Simulation summary

With PBEsol, we obtain for Ag2ZnSiS4 (I-4) (-3% biaxial strain in the (001) plane) (remark: doubtful) a hole mass (harmonic mean over directions) of 1.036 m_e. With TASK, we obtain for CrAu₂ (Pnma) (under 6 GPa) a density of states within about 0.4 eV of the Fermi level of 0.399 states/eV per atom and a largest spin moment on one atom of 3.989 μB. With r2SCAN, we obtain for Ta₃Nb₂Ru₃ (Cmmm) a density of 13.20 g/cm³, a mean distance to the nearest neighbour of 2.733 Å, a lattice constant a of 6.385 Å, a lattice constant b of 8.957 Å, a lattice constant c of 4.539 Å and a mean distance from the Ta site to its first shell of neighbours of 2.905 Å. With HSE06, we obtain for PbGe₃Si₁₄C₂ (Pm) ((100) plane strained biaxially by +2%) a theoretical band gap of 0.2 eV. Calculations on Zr2PdAu3Al2 (P3m1) with r²SCAN+rVV10 yield an energy of formation of -0.7 eV per atom. Calculations on H₄Hg₂P₂BrCl (Pmm2) with HSE06+BSE yield a refractive index at 589 nm with excitons of 2.364. Calculations on C₈H₂₈F₆N₂O₄V₂ (P1̄) (under 1 GPa) with DD-r²SCANH yield a theoretical band gap of 8.2 eV. Calculations on Fe₄CoPt₃ (P4/mmm) with HSE06 yield an energy of formation of -0.5 eV per atom. Calculations on Mg₃ZnPb₂S₄Se₂ (P1) ((001) plane strained biaxially by -0.75%) with HSE06 yield a theoretical smallest direct gap of 2.696 eV, an energy relative to the unstrained cell of 0.489 meV/atom and a mean in-plane stress, positive in tension of -0.360 GPa. Calculations on ScV₂ (P6/mmm) with LDA yield a volume of 15 Å³ per atom. With B1WC, we obtain for beta-indium monoselenide (under 2 GPa) a theoretical band gap of 1.2 eV. Experimentally, InSe (P63/mmc) has a band gap of 1.34 eV (as the energy of the lowest free exciton, at 17 K, by optical absorption, on a single crystal). With PBEsol+SOC, we obtain for GaAlSTeSe (P1) (-1.5% biaxial strain in the (100) plane) a hole mass (harmonic mean over directions) of 0.427 m_e. Calculations on Mn2Ga5 (P4/mbm) (-4.5% biaxial strain in the (001) plane) with HSE06 yield a net moment of 0.9 μB per atom. Experimentally, unstrained Mn2Ga5 (P4/mbm) has a saturation moment per atom of 0.3871 μB (magnetisation measurement). With r²SCAN+rVV10, we obtain for CuBiO2 (Pma2) a volume of 16 Å³ per atom. Calculations on Mn₂NiMg₃ (P4/mmm) with PBEsol+SOC yield a density of states within about 0.2 eV of the Fermi level of 0.747 states/eV per atom, a largest spin moment on one atom of 3.206 μB and a largest orbital moment on one atom, in size of 0.020 μB. Calculations on GdCuO₂ (R3̄m) with PBEsol+U+SOC (remark: doubtful) yield a mean electron mass of 0.64 electron masses. Calculations on ScPt₂Cd (P4/mmm) with PET-MAD-S 1.6 (machine-learned potential) yield a lowest optical phonon at the zone centre (negative if imaginary) of 78.56 cm⁻¹. Calculations on Mo2Co3Pt2Ni (I-4m2) with PBEsol yield a density of states within about 0.2 eV of the Fermi level of 0.935 states/eV per atom, a spin polarisation near the Fermi level of -14.62 % and a largest spin moment on one atom of 0.395 μB. Calculations on cadmium hafnate (I4/mcm) with MACE-MPA-0 (machine-learned potential) yield a volume of 13 Å³ per atom. With r²SCAN+D3(BJ), we obtain for C4H20Cl6Ir2O6 (P-1) (-1.5% uniaxial strain along [100]) a theoretical smallest direct gap of 2.495 eV. Calculations on ReNi5Al (P4/mmm) with r2SCAN yield an energy of formation of 0.0 eV per atom. Calculations on SrCd₆Zn₄ (P6̄m2) with PBEsol yield a volume of 20 Å³ per atom. Calculations on MgZnTe₂ (Pm) with GLLB-SC yield a theoretical band gap of 2.7 eV. Calculations on LaY₄In₅ (P4/mmm) with PBEsol yield an energy of formation of -0.6 eV per atom.